- trigonal ordered AlTe0.5Se0.25S0.25 [P3m1, trigonal]: PBEsol+D3 volume 26.7 Å3/atom
- hexagonal MoRu [P-6m2, hexagonal], at 7.5 gigapascals: PBEsol volume 14.0 Å3/atom
- monoclinic Ga2NP [Pm, monoclinic], +2% (100) biaxial strain: PBEsol volume 15.8 Å3/atom
- hexagonal LuAsSe2Te2 [P-6m2, hexagonal]: PBE theoretical E_gap 0.00 eV
- monoclinic Ag2In [Cm, monoclinic], -1.2% (001) biaxial strain: LDA near-Fermi-level density of states (DOS, window half-width ≈ 0.2 eV) 0.249 states/eV per atom, strain energy 2.408 meV/atom, avg. in-plane stress (+ = tension) -1.647 GPa
- wurtzite AlP [P63mc]: r²SCAN energy difference ΔE with respect to the zincblende phase 5.09 meV/atom
- L21 LuCu2In: PBEsol cell parameter a 6.446 Å, crystal density 10.34 g/cc, average distance from each atom to its closest neighbor 2.791 Å; vs measured: a = 6.509 Å (diffraction)
- perovskite strontium cobaltate, without spin polarization: PBEsol (remark: doubtful: it includes the strain energy of another functional's geometry) energy relative to the ferromagnetically initialized state 432.3 meV per Co atom
- rhombohedral bismuth iron oxide [R3c, rhombohedral], -1% (0001) biaxial strain: PET-OMat-S (machine-learned potential) (remark: not the ground state) strain energy 2.352 meV/atom, avg. in-plane stress (+ = tension) -2.948 GPa
- orthorhombic CdCrO3 [Pnma, orthorhombic]: r²SCAN net magnetization 0.40 Bohr magnetons per atom
- trigonal ordered GaSb0.75As0.25 [P3m1, trigonal]: PBEsol near-Fermi-level density of states (DOS, window half-width ≈ 0.2 eV) 0.043 states/eV per atom
- hexagonal yttrium(III) nitride [P63/mmc, hexagonal]: rSCAN theoretical smallest direct gap 1.373 eV; vs measured: YN (Fm-3m): smallest direct gap 1.45 eV (powder, optical absorption edge)
- Li3SbAs2Cl2 [Fmm2], at 3 GPa: PET-MAD-S 1.6 (machine-learned potential) (remark: doubtful: it relaxed to a cell whose proportions differ from the given one's by over 8%) volume 18.8 Å3/atom
- tetragonal Li6SiWTe8 [P-42m, tetragonal], +0.8% (001) biaxial strain: PET-MAD-S 1.6 (machine-learned potential) strain energy 0.238 meV/atom, avg. in-plane stress (+ = tension) 0.134 GPa
- GeSn2S3Se3 [P3m1]: LAK (remark: doubtful: it includes the strain energy of another functional's geometry) ΔHf -0.31 eV/atom
- Ag [Im-3m]: r²SCAN volume 17.5 Å3/atom; vs measured: Ag (Fm-3m): volume 17.06 Å³/atom (diffraction)
- monoclinic TiMoN2 [Cc, monoclinic], +0.75% (100) biaxial strain: r²SCAN volume 10.0 Å3/atom
- orthorhombic rhenium tetraboride [Immm, orthorhombic]: MACE-MPA-0 (machine-learned potential) bulk modulus B 295 GPa
- tetragonal Ba2ZrSnO6 [P4/mmm, tetragonal]: PBE volume 14.9 Å3/atom
- orthorhombic La2CoNi2 [Cmce, orthorhombic]: PBE ΔHf -0.24 eV/atom
- BiSbS3, two-dimensional crystal: rSCAN (remark: doubtful) electron affinity (EA) 5.34 eV
- orthorhombic AlB3N4 [Imm2, orthorhombic], at 3 gigapascals: GFN1-xTB (tight binding) volume 9.9 Å3/atom
- monoclinic Na2H8AsPO10 [Pm, monoclinic]: PBEsol (remark: doubtful) mh* (harmonic average over directions) 9.122 mₑ
- Sc2O2Se [I-4m2]: SevenNet-0 (machine-learned potential) C44 12.28 GPa, Poisson's ratio (Hill) 0.399